Simulation summary

rev-vdW-DF2 predicts that ordered Ta0.75Nb0.25 in No. 225 has a volume per atom of 18 Å³ per atom. PET-MAD-S 1.6 (machine-learned potential) gives Al4CuPdCa2 in No. 38 a volume per atom of 20 Å³ per atom. DFT (LDA) gives AuNaTe in No. 216 a volume per atom of 24 Å³ per atom. In the lab, AuNaTe (P63/mmc) shows a volume of 25.54 Å³/atom (diffraction). HSE06+D3(BJ) gives 3R-NbS2 in R3m a volume per atom of 18 Å³ per atom. SevenNet-0 (machine-learned potential) gives CuGeAsTe in No. 160 a volume per atom of 25 Å³ per atom. optB88-vdW gives PdAl2 in Fm-3m (+3.6% biaxial strain in the (001) plane) a volume per atom of 19 Å³ per atom. DFT-PBEsol gives Mg2Li2SbAs in No. 99 a volume per atom of 22 Å³ per atom. BEEF-vdW predicts that GaIn3N3Sb in No. 6 has a volume per atom of 20 Å³ per atom.